Simulation summary

With r²SCAN, we obtain for Pd6GeSi2 in P-6 a cell parameter a of 6.553 Å, a length of lattice vector c of 3.503 Å, a density of 9.782 g cm⁻³, an average nearest-neighbor distance of 2.483 Å, a min. Pd–1NN distance of 2.436 Å and a maximum first-shell Pd–neighbour separation r_max of 2.950 Å. In the lab, CdS (F-43m) shows a highest zone-centre phonon of 246 cm⁻¹ (film, 4.1 nm, 100 K, in situ resonant Raman). With LDA, we obtain for greenockite (cadmium(II) sulfide) (remark: without LO-TO splitting) a highest optical phonon frequency at Γ of 307 cm⁻¹. Calculations on HfSnSi2O8 in Immm with PBEsol+U yield a theoretical energy gap of 2.50 eV. With PBEsol, we obtain for B2AlN3 in P3m1 a formation energy per atom of -1.09 eV per atom. Calculations on Cr3NiBi4 in P-3m1 with LAK (remark: doubtful: it includes the strain energy of another functional's geometry) yield a formation energy per atom of 0.26 eV per atom. Calculations on NiRu in P4/mmm with PBEsol yield a density of 11.13 g cm⁻³, an average nearest-neighbor distance of 2.562 Å, a cell parameter a of 2.562 Å, a length of lattice vector c of 3.631 Å and a mean bond length between the Ru site and its 12 nearest neighbours of 2.564 Å. Measurements on unstrained BN (F-43m) find a volume of 5.91 Å³/atom (diffraction). Calculations on wurtzite boron nitride ((10-10) biaxial strain, ε = -3%) with PBE yield a mean atomic volume of 5.6 Å3/atom. With HSE06, we obtain for Pb3ZrTi2O9 in P4mm ((001) biaxial strain, ε = -1%) a theoretical energy gap of 2.89 eV. Calculations on Nb2TiVO8 in C2/m (+3% shear deformation between [010] and [001]) with PBEsol yield a theoretical energy gap of 0.00 eV. Experimentally, FeSb2S4 (Pnma) at ambient pressure has a volume of 21.65 Å³/atom (diffraction). With PBEsol, we obtain for berthierite (FeSb2S4) in Pnma (at 4 GPa) a mean atomic volume of 17.9 Å3/atom. Calculations on Sr2HfTiO6 in P4mm with SevenNet-l3i5 (machine-learned potential) yield a mean atomic volume of 13.3 Å3/atom. Calculations on CaY2CrO6 in R-3 ((0001) biaxial strain, ε = -3%) with PBEsol yield a cell parameter a of 5.512 Å, a length of lattice vector c of 13.60 Å, a density of 5.093 g cm⁻³, an average nearest-neighbor distance of 1.983 Å, a min. Cr–1NN distance of 1.897 Å and a maximum first-shell Cr–neighbour separation r_max of 1.897 Å. With PBEsol, we obtain for SrZrPt2Bi2 in R3m (+2.25% biaxial (0001) strain at constant perpendicular cell length) a D(E) averaged from about 0.2 eV below to about 0.2 eV above E_F of 0.140 states/eV per atom, a strain energy of 15.12 meV atom⁻¹ and a mean in-plane stress (negative in compression) of 4.158 GPa. Calculations on Sr3FeN3 in P63/m with PBE (remark: not the ground state) yield a D(E) averaged from about 0.4 eV below to about 0.4 eV above E_F of 0.283 states/eV per atom, a spin polarisation of the electronic states near the Fermi level of 15.16 % and a highest spin moment of any atom of 1.531 Bohr magnetons. With r²SCAN, we obtain for NaLaVO4 in I4mm (remark: doubtful: it includes the strain energy of another functional's geometry) a formation energy per atom of -2.94 eV per atom. With optB88-vdW, we obtain for NiCo2B in Pnma ((001) biaxial strain, ε = +2.25%) a net magnetization of 0.59 μB/atom.